Benchmark for K2S2O8 (P-1)

Density: expt.: 2477 kg/m³, or 2.477 g/cm³ (triclinic, 298 K); 2.45 g/cm³; 2480 kg/m³, or 2.48 g/cm³ (298 K); 2.5 g/cm³ | calculated: r²SCAN+rVV10 2.6 g/cm³; r2SCAN 2.47 g/cm³; HSE06 2.29 g/cm³
Volume: expt.: 14.60 Å³/atom (diffraction) | calculated: HSE06 16.36 Å³/atom; BEEF-vdW 16.29 Å³/atom; PBEsol 15.52 Å³/atom; r²SCAN+rVV10 14.41 Å³/atom; r2SCAN 15.13 Å³/atom; vdW-DF-cx 14.39 Å³/atom
Formation energy: expt.: -1916.1 kJ/mol, or -1.6549 eV/atom (formation enthalpy, 298 K); -458.3 kcal/mol, or -1.656 eV/atom (formation enthalpy, 298 K); -1918 kJ/mol, or -1.657 eV/atom (formation enthalpy, triclinic, 298 K) | calculated: BEEF-vdW -1.529 eV/atom; PBEsol -1.587 eV/atom; r²SCAN+rVV10 -1.629 eV/atom; r2SCAN -1.589 eV/atom; vdW-DF-cx -1.677 eV/atom; HSE06 -1.504 eV/atom